Calculated properties

GGA-PBEsol run on cubic quicklime in F-43m finished: calculated VBM–CBM gap = 3.24 eV; vs experiment: CaO (NaCl type, Fm-3m): band gap = 7.0 eV (approximate value)
r2SCAN meta-GGA run on Ga3AlN3As in P3m1 finished: ΔE_f = -0.49 eV/atom
mBEEF run on orthorhombic Ag1 Cu1 Fr2 Te4 Ti1 in C222 finished: conduction-band effective mass = 1.13 m0
GGA-PBEsol run on hexagonal cadmium telluride, external pressure of 2 GPa (remark: without LO-TO splitting) finished: ω_max(Γ) = 156 1/cm; vs experiment: CdTe (F-43m) at ambient pressure: highest zone-centre phonon = 141 cm⁻¹ (Raman scattering)
HISS run on rhombohedral ordered RuGe0.25Si0.75 in R3, external pressure of 2 GPa finished: calculated direct gap E_g,dir = 1.058 eV
r2SCAN meta-GGA run on tetragonal Ru1 Ta2 Zr2 in I4/mmm (remark: doubtful: it relaxed to a cell whose proportions differ from the given one's by over 8%) finished: compression modulus = 137 GPa
HSE06 hybrid DFT run on orthorhombic Cu1 Hf1 Ni1 Rh1 in Pmmm, biaxially strained by +0.8% in the (001) plane finished: calculated VBM–CBM gap = 0.00 eV
GGA-PBEsol run on tetragonal In1 Rh2 Zn1 in P4/mmm finished: density of states N(E) averaged over approximately E_F ± 0.2 eV = 0.324 states/eV per atom, mean carrier speed at the Fermi energy = 6.064 10⁵ m/s
r²SCAN+rVV10 run on cubic Cu1 Ga1 Rh1 Ti1 in F-43m, biaxially strained by -2.4% in the (111) plane finished: calculated VBM–CBM gap = 0.00 eV
GGA-PBEsol run on Ir4As4Te3Se in R3 finished: hole conductivity effective mass (directional harmonic mean) = 0.339 m0, shear modulus (VRH average) = 97.46 GPa, modulus of elasticity (Hill average) = 243.4 GPa, highest Gamma-point phonon wavenumber of the calculated cell = 257.0 1/cm, energy of mixing ΔE_mix (reference states: IrAsTe and IrAsSe, both in space group P213) = 18.95 meV/atom, polycrystalline Poisson's ratio ν (Hill average) = 0.249
HSE06 hybrid DFT run on monoclinic ordered Sn0.5SiGe1.5N4 in Pm finished: ΔE_f = -0.33 eV/atom
HSE03 run on hexagonal boron phosphide in P-6m2 finished: calculated VBM–CBM gap = 0.00 eV; vs experiment: BP (zinc blende, F-43m): band gap = 2.0 eV
PET-OMat-S (machine-learned potential) run on PbO2 in C2/m, +2% uniaxial strain along [010] (remark: without LO-TO splitting) finished: ω_max(Γ) = 571 1/cm; vs experiment: unstrained PbO2 (P42/mnm): highest zone-centre phonon = 653 cm⁻¹ (Raman)
MACE-MPA-0 (machine-learned potential) run on hexagonal Ba1 Ga1 Ni1 in P6_3/mmc finished: elastic tensor component C44 = 14.68 GPa, polycrystalline Poisson's ratio ν (Hill average) = 0.370, polycrystalline longitudinal sound velocity = 3.049 km/s, transverse elastic wave velocity in the polycrystal = 1.383 km/s, Θ_D (elastic) = 156.8 K
MS2 run on rhombohedral C2 Nb1 Zr1 in R-3m finished: density of states N(E) averaged over approximately E_F ± 0.2 eV = 0.310 states/eV per atom, mean carrier speed at the Fermi energy = 6.556 10⁵ m/s
HSE06 hybrid DFT run on hexagonal potassium peroxide in P-6m2 finished: calculated VBM–CBM gap = 3.65 eV